compound, space group, system, expt., functional, remark, result
Pb2Sn8Se5Te5, P1, "V(Pb)× (next to 6 Se), 40-atom supercell", -, vdW-DF-cx, -, calculated widest gap near the Fermi level 0.256 eV; calculated gap between filled and empty levels 0.000 eV
lanthanum oxide (LaO2), Immm, -, -, r2SCAN-L, -, calculated widest gap near the Fermi level 3.106 eV; calculated gap between filled and empty levels 3.106 eV
sanmartinite (ZnWO4), -, "Ag(Zn), 1/4 substitution", -, hybrid DFT (HSE06), -, calculated widest gap near the Fermi level 1.809 eV; calculated gap between filled and empty levels 1.552 eV; net spin moment of the cell 1 μB; largest spin moment on one atom 0.566 μB
calcium gallium oxide (CaGa4O7), C2/c, "W(Ca), 1/4 substitution", -, DFT (PBEsol), "doubtful: the moment doesn't fit the electron count, so bands are partly filled on this k-mesh", calculated widest gap near the Fermi level 2.325 eV; calculated gap between filled and empty levels 0.000 eV
lithium manganese tin selenide (Li2MnSnSe4), I-4, "Sb(Mn), 1/4 substitution", undoped Li2MnSnSe4 (orthorhombic): band gap 2.03 eV, CAM-B3LYP, -, calculated widest gap near the Fermi level 1.766 eV; calculated gap between filled and empty levels 0.000 eV; largest spin moment on one atom 4.516 μB
BaCuSbSe3, P-1, "Cd(Sb), 1/6 substitution", -, DFT (PBEsol), -, calculated widest gap near the Fermi level 0.840 eV; calculated gap between filled and empty levels 0.000 eV
MgLaNO, Pca21, -, -, hybrid DFT (HSE06), -, calculated widest gap near the Fermi level 2.535 eV; calculated gap between filled and empty levels 2.535 eV
high-pressure clinoenstatite (MgSiO3), -, "In(Mg) (site 1 of 2), 1/12 substitution", "undoped MgSiO3 (enstatite, Pbca): band gap 8.8 eV (300 K, normal-incidence specular reflectance)", PBE0, -, calculated widest gap near the Fermi level 4.610 eV; calculated gap between filled and empty levels 1.637 eV; net spin moment of the cell 1 μB; largest spin moment on one atom 0.252 μB
MgCdZn2Se4, Pmm2, "neutral Se vacancy (next to 2 Cd and 2 Zn), 32-atom cell", -, B3LYP, -, calculated widest gap near the Fermi level 2.352 eV; calculated gap between filled and empty levels 2.352 eV
ordered Ge0.5Si0.5O2, Pmmm, "S(O) (next to 3 Ge), 1/32 substitution", -, HISS, -, calculated widest gap near the Fermi level 5.145 eV; calculated gap between filled and empty levels 5.145 eV
Bi2O2Se, I4/mmm, "Si(O), 1/10 substitution", -, hybrid DFT (HSE06), doubtful: the cell isn't fully relaxed, calculated widest gap near the Fermi level 0.221 eV; calculated gap between filled and empty levels 0.000 eV
černýite (Cu2CdSnS4), -, -, band gap 1.38 eV (tetragonal), hybrid DFT (HSE06), -, calculated widest gap near the Fermi level 1.188 eV; calculated gap between filled and empty levels 1.188 eV
hexagonal Ga2S3, -, "As(Ga) (site 1 of 2), 1/12 substitution", "undoped Ga2S3 (monoclinic, Cc): band gap 3.05 eV (single crystal, 300 K, thermoreflectance)", DFT (r2SCAN), -, calculated widest gap near the Fermi level 1.907 eV; calculated gap between filled and empty levels 1.907 eV
lanthanum zinc platinum oxide (La2ZnPtO6), R-3, "V(O)×, 30-atom supercell", -, DFT (r2SCAN), -, calculated widest gap near the Fermi level 1.822 eV; calculated gap between filled and empty levels 1.822 eV
cesium sodium mercury sulfide (CsNaHgS2), C2/m, "V(Na)×, 30-atom supercell", -, hybrid DFT (HSE06), -, calculated widest gap near the Fermi level 3.029 eV; calculated gap between filled and empty levels 0.000 eV; net spin moment of the cell 1 μB; largest spin moment on one atom 0.200 μB
Pb2CdSeTe2, C2/m, "V(Pb)× (next to 1 Se and 5 Te), 36-atom supercell", -, AM05, "doubtful: the cells may differ in a second way, such as a distortion that only some of them made, so their differences needn't come from the stated change", calculated widest gap near the Fermi level 0.414 eV